Within PBE, rhombohedral In₂NP [R3m] is found to have a formation energy of 0.09 eV per atom.
Within PBE, orthorhombic AuSn₈Sb [C222] is found to have a formation energy of 0.02 eV per atom.
Within PBE, rhombohedral TiNbSi₂ [R-3m] (remark: doubtful: it includes the strain energy of another functional's geometry) is found to have a formation energy of -0.34 eV per atom.
Within PBE, orthorhombic Sn₈S₂Se₃Te₃ [Pmm2] is found to have a formation energy of -0.34 eV per atom.
trigonal Cd₂Hg₂S₃Te [P3m1] was studied in PBE+D3(BJ), where its formation energy equals -0.33 eV per atom.
Al3B5As8 [Pm] was studied in PET-MAD-S 1.6 (machine-learned potential), where its formation energy equals 0.07 eV per atom.
Within r2SCAN, hexagonal Cs₃AuS [P6₃/mmc] is found to have a formation energy of -0.73 eV per atom.
Within PBE, tetragonal Pb₂TiTaO₆ [P4/mmm] is found to have a formation energy of -2.25 eV per atom.
Within PBE, orthorhombic LaBiAl₂O₆ [Imm2] is found to have a formation energy of -2.65 eV per atom.
Al2B3N5 [R3m] was studied in r2SCAN, where its formation energy equals -1.14 eV per atom.
KLaZr2O6 [Pmm2] was studied in revPBE (remark: doubtful: it includes the strain energy of another functional's geometry), where its formation energy equals -3.04 eV per atom.
cubic CoPt [Pm-3m] was studied in PBE, where its formation energy equals 0.10 eV per atom. As measured, CoPt (P4/mmm) has a formation enthalpy of -25 kJ/mol (thermochemical compilation).